Task: estimate the DFT-r2SCAN result for tetragonal BeLaSi in I4$_1$md.
Answer: volume 20 Å³ per atom

Q: What does r2SCAN+rVV10 give for tetragonal Br$_7$Cl$_4$Cu$_4$Rb$_4$ in P4/mmm (no spin)?
A: The ΔE$_f$ is -1.2 eV atom⁻¹.

Task: estimate the DFT-r2SCAN result for orthorhombic GeMn$_2$Se$_4$ in Pnma.
Answer: theoretical density 5.04 g cm⁻³, formation energy with respect to competing phases 6 meV atom⁻¹ and E$_{coh}$ 3.59 eV atom⁻¹
Experiment gives GeMn2Se4 (orthorhombic) a density of 5.062 g/cm³ (X-ray density from lattice parameters).

Q: What does DFT-r2SCAN give for rhombohedral Ni$_2$O$_6$SbSc in R3?
A: The maximum on-site magnetic moment is 1.61 μ_B, the saturation magnetisation μ_0M_s is 0.00 T and the E(lowest non-FM order) − E(FM) is -26 meV per magnetic atom.
When it is measured, the ordered moment is 1.72 μB (for Ni, 4 K, neutron powder diffraction).

Task: estimate the r2SCAN+U result for monoclinic Cl$_3$IMgV in P2/m.
Answer: magnetic moment per atom 0.0 μ_B/atom

Q: What does DFT-PBE give for trigonal As$_2$Ba$_2$Sr in P$\bar{3}$m1?
A: The magnetic moment per atom is 0.0 μ_B/atom.

Task: estimate the r2SCAN+rVV10 result for rhombohedral rubidium lead trichloride (RbPbCl$_3$) in R$\bar{3}$.
Answer: theoretical density 3.75 g cm⁻³ and E$_{coh}$ 3.33 eV atom⁻¹

Task: estimate the r2SCAN+U result for CoCuO$_2$ delafossite.
Answer: calculated minimum direct band gap 2.01 eV

Q: What does DFT-r2SCAN give for cubic CaGdLiSn in F$\bar{4}$3m?
A: The shear modulus G is 25.7 GPa and the Young's modulus E is 64 GPa.

Task: estimate the r2SCAN linear response, Monte Carlo result for PdTiF6 in R-3 (transition: Néel).
Answer: Néel temperature from linear-response theory 24 K

Task: estimate the r2SCAN+rVV10 result for K2Ac3Te4 in P-3m1.
Answer: theoretical density 5.39 g cm⁻³, formation energy with respect to competing phases 30 meV atom⁻¹, E$_{coh}$ 4.15 eV atom⁻¹ and total density of states (TDOS) at E$_F$ 0.43 per eV per atom

Q: What does DFT-r2SCAN give for EuYN2 in P4/nmm?
A: The theoretical density is 7.29 g cm⁻³, the formation energy with respect to competing phases is 17 meV atom⁻¹, the E$_{coh}$ is 5.48 eV atom⁻¹ and the total density of states (TDOS) at E$_F$ is 0.77 per eV per atom.

Task: estimate the r2SCAN+rVV10 result for tetragonal O$_6$Sr$_2$VW in I4/m.
Answer: maximum on-site magnetic moment 1.69 μ_B, saturation magnetisation μ_0M_s 0.00 T, modulus of the electron spin polarization P(E$_F$) 0.0 % and E(lowest non-FM order) − E(FM) -181 meV per magnetic atom

Task: estimate the r2SCAN+rVV10 result for CaTl2Pb2 in C2/m.
Answer: volume 29 Å³ per atom

Q: What does DFT-PBEsol give for orthorhombic AgAuS in Pbcm?
A: The theoretical density is 7.98 g cm⁻³.
When AgAuS (petrovskaite) is measured, the density is 9.44 g/cm³ (X-ray density).

Task: estimate the DFT-r2SCAN result for trigonal Cd$_3$MnS$_4$ in P3m1.
Answer: maximum on-site magnetic moment 4.23 μ_B, saturation magnetisation μ_0M_s 0.00 T and E(lowest non-FM order) − E(FM) -68 meV per magnetic atom

Q: What does DFT-r2SCAN give for hexagonal F$_6$HgPb in P$\bar{6}$?
A: The theoretical density is 8.05 g cm⁻³ and the E$_{coh}$ is 2.94 eV atom⁻¹.

Task: estimate the r2SCAN+rVV10 result for cubic Cl$_6$Cs$_2$FeHg in Fm$\bar{3}$m.
Answer: ΔE$_f$ -1.6 eV atom⁻¹

Q: What does r2SCAN+rVV10 give for orthorhombic AsCaNa in Pnma?
A: The bulk elastic modulus is 42 GPa.

Q: What does DFT-r2SCAN give for tetragonal F$_6$LiV$_2$ in P4$_2$/mnm?
A: The theoretical density is 3.69 g cm⁻³, the E$_{coh}$ is 5.03 eV atom⁻¹ and the total density of states (TDOS) at E$_F$ is 0.31 per eV per atom.

Task: estimate the DFT-r2SCAN result for skutterudite iridium triphosphide in Im$\bar{3}$.
Answer: volume 16 Å³ per atom

Task: estimate the DFT-PBE result for rhombohedral Ba$_3$O$_9$Os$_2$ in R$\bar{3}$m.
Answer: theoretical density 7.83 g cm⁻³, formation energy with respect to competing phases -50 meV atom⁻¹, E$_{coh}$ 5.54 eV atom⁻¹ and total density of states (TDOS) at E$_F$ 0.44 per eV per atom

Task: estimate the r2SCAN+rVV10 result for orthorhombic ordered Cs$_{1.25}$Rb$_{0.75}$SnCl$_4$ in Pmc2$_1$.
Answer: magnetic moment per atom 0.0 μ_B/atom

Q: What does DFT-PBE give for monoclinic F$_7$HfTb in P2$_1$/m (remark: 4f levels left out)?
A: The calculated E$_g$ is 6.7 eV.

Task: estimate the DFT-PBE result for tetragonal AuKO in I4/mmm.
Answer: theoretical density 6.11 g cm⁻³, formation energy with respect to competing phases -70 meV atom⁻¹ and E$_{coh}$ 3.22 eV atom⁻¹

Q: What does DFT-r2SCAN give for monoclinic ordered K$_{0.5}$Na$_{0.5}$Sn$_{0.5}$Si$_{0.5}$ in C2/c?
A: The magnetic moment per atom is 0.0 μ_B/atom.

Task: estimate the DFT-r2SCAN result for LiAgZn2F6 in Immm.
Answer: volume 12 Å³ per atom

Q: What does DFT-r2SCAN give for B2 LuIr in Pm-3m (element: H)?
A: The average H binding energy at interstitial sites is 0.13 eV atom⁻¹, the relative volume change on filling with hydrogen is 32.9 %, the decomposition energy after filling with hydrogen (negative if stable) is 63 meV atom⁻¹, the ΔV per inserted H atom is 4.1 Å^3 and the average binding energy of inserted H is 0.13 eV.

Q: What does DFT-r2SCAN give for triclinic CsSn$_2$Te$_6$Tl in P1 (temperature: 200)?
A: The lattice contribution to the thermal conductivity at 200 K, maximized over direction (Boltzmann equation, r2SCAN functional) is 0.35 W/(m K), the directionally averaged lattice thermal conductivity κ$_l$ at 200 K for a monoisotopic composition (Peierls–Boltzmann equation, r2SCAN) is 0.34 W/(m K), the τ$_{4ph}$⁻¹/τ$_{tot}$⁻¹ for heat-carrying modes (r2SCAN-BTE, T = 200 K) is 16 %, the Λ$_{50}$ at 200 K (phonon BTE, r2SCAN) is 13.3 nm, the aa component of the lattice thermal conductivity tensor at 200 K (BTE with r2SCAN force constants) is 0.33 W/(m K) and the component of the lattice thermal conductivity tensor along b at 200 K (DFT-r2SCAN, BTE) is 0.34 W/(m K).

Q: What does DFT-PBE give for tetragonal Al$_2$Gd$_2$O$_7$Sr in I4/mmm?
A: The magnetic moment per atom is 0.0 μ_B/atom.

Q: What does DFT-PBEsol give for Li2HgS2 in I4/mmm?
A: The Debye sound velocity is 1.09 km/s, the max. P-wave velocity V$_P$ over all directions is 4.59 km/s, the minimum acoustic velocity v$_{min}$ over all propagation directions is 0.47 km/s, the polycrystalline specific acoustic impedance ρv_L is 10.2 MRayl and the κ$_{min}$ (Cahill, 300 K) is 0.32 W/(m K).

Task: estimate the spin-polarised G0W0@HSE06 (with PBE+U's spin-orbit coupling added) result for tetragonal ferrous oxide (FeO) in I4/mmm.
Answer: CBM spin splitting (G0W0+SOC, HSE06 starting point) 0.00 eV, QP band gap E$_g$ (G0W0/HSE06, with SOC) 2.40 eV and HSE06+G0W0+SOC energy of the lowest empty d level relative to the conduction band minimum 1.16 eV